Computed values

Sc4Al3 (P6/mmm); DFT (PBEsol); bulk modulus 76 GPa
PdScP (#216); DFT (PBEsol); computed band gap 0.62 eV
WSnBaO6 (#149); r2SCAN+D3(BJ)-ATM (remark: without LO-TO splitting); highest zone-center phonon frequency 784 cm⁻¹
GaBNAs (Amm2); rev-vdW-DF2; formation energy -0.24 eV per atom
WYO4 (#65); DFT-LDA; volume 12.6 Å³ per atom
NbHf3N4 (#139); DFT (r2SCAN); formation energy -1.70 eV per atom
WGeSi (#123); DFT (r2SCAN); resistivity at 300 K 16.8 μΩ cm
TlNa2KBrCl3 (#6); TASK; computed band gap 5.43 eV
Mo3Ir (Pm-3n), at 5 GPa; HSEsol; computed band gap 0.00 eV [experimental value: Mo3Ir (Pm-3n) at ambient pressure: band gap 0 eV (a metal, no gap)]
Ag2La2Mg2Si3Ge (#5); DFT (r2SCAN) (remark: without LO-TO splitting); highest zone-center phonon frequency 411 cm⁻¹
ZnLiRbS2 (#15); hybrid DFT (HSE06); computed band gap 3.83 eV
GaSc2YN4 (#25); DFT (PBEsol); hole mass (harmonic mean over directions) 1.477 m_e; shear modulus (Hill average) 38.38 GPa; Young's modulus (Hill average) 105.5 GPa; Poisson's ratio (Hill average) 0.374; longitudinal speed of sound in a polycrystal 6.554 km/s
Zr2Mo2CN (P2/m); hybrid DFT (HSE06); volume 14.0 Å³ per atom
Cs2P2SO5 (Imm2), +1% biaxial strain in the (001) plane; DFT-LDA; volume 21.6 Å³ per atom
TiMnF6 (#148); AM05; net magnetic moment 0.62 μB per atom
3C-SiC; DFT (r2SCAN) (remark: without LO-TO splitting); highest zone-center phonon frequency 798 cm⁻¹ [experimental value: highest zone-centre phonon 797.5 cm⁻¹ (3C (zinc blende), 292 K, FTIR reflectance)]
ZrAuIn (P63mc); PET-OMat-S (machine-learned potential); volume 21.2 Å³ per atom
NaCl-type NaBr, +1% uniaxial strain along [110]; GW (G₀W₀@PBE); computed band gap 6.71 eV [experimental value: unstrained NaBr (NaCl structure, Fm-3m): band gap 7.5 eV]
RhZrHf2 (#123), +1.6% uniaxial strain along [110]; r2SCAN+SOC; density of states within about 0.2 eV of the Fermi level 0.885 states/eV per atom; mean Fermi velocity 3.430 10⁵ m/s; energy relative to the unstrained cell 2.123 meV/atom; uniaxial stress, positive in tension 2.079 GPa
TlMgZnBO3Br2 (R3); DFT (PBEsol); volume 22.8 Å³ per atom
Ge2Sn2Si3C (#38); hybrid DFT (HSE06); shear modulus (Hill average) 56.24 GPa; Young's modulus (Hill average) 137.3 GPa; highest zone-centre vibration of the computed cell 561.3 cm⁻¹; Poisson's ratio (Hill average) 0.221; Vickers hardness (empirical estimate) 8.492 GPa; longitudinal speed of sound in a polycrystal 5.811 km/s
chalcopyrite BeSiN2, at 10 GPa; PET-OMat-S (machine-learned potential); volume 8.1 Å³ per atom [experimental value: BeSiN2 (Pna21) at ambient pressure: volume 8.36 Å³/atom (diffraction)]
Sc2Co (#140); DFT (r2SCAN) (remark: without LO-TO splitting); highest zone-center phonon frequency 254 cm⁻¹
MoTaSi4C6 (#156); DFT (r2SCAN); formation energy -0.02 eV per atom
HgCN2 (P21/c), +2.4% uniaxial strain along [001]; r2SCAN+rVV10; volume 15.2 Å³ per atom [experimental value: unstrained HgCN2 (P21/c): volume 15.25 Å³/atom (diffraction)]
Pd3V2Nb (#123); DFT (r2SCAN); density of states within about 0.2 eV of the Fermi level 0.866 states/eV per atom; Drude plasma energy (mean over directions) 5.741 eV; Drude plasma energy (in the basal plane) 5.909 eV; Drude plasma energy (along c) 5.389 eV; resistivity times mean free path, ρλ (mean over directions) 7.161 10⁻¹⁶ Ω m²; resistivity times mean free path, ρλ (in the basal plane) 6.748 10⁻¹⁶ Ω m²
1T-HfS2, +4.5% shear strain between [1-100] and [11-20]; HSE06+D3(BJ); computed smallest direct gap 2.609 eV
Cu2MgGeSe3Te (#8); SevenNet-l3i5 (machine-learned potential); lowest optical phonon at the zone centre (negative if imaginary) 51.13 cm⁻¹
Co3MoTi4 (#123); hybrid DFT (HSE06); formation energy -0.09 eV per atom
Ni2ZnSi2 (#139); DFT-LDA; volume 12.8 Å³ per atom
SnCa3Te4 (#221); DFT (PBEsol) (remark: doubtful: the cell and its end members may not have kept one structure); energy of mixing from SnTe and CaTe in the Fm-3m structure 19.87 meV/atom
Al3NPAs (P3m1); PET-OMAD-S (machine-learned potential); elastic constant C44 38.45 GPa; Poisson's ratio (Hill average) 0.326; Vickers hardness (empirical estimate) 5.495 GPa; longitudinal speed of sound in a polycrystal 6.666 km/s; transverse speed of sound in a polycrystal 3.389 km/s; elastic Debye temperature 435.2 K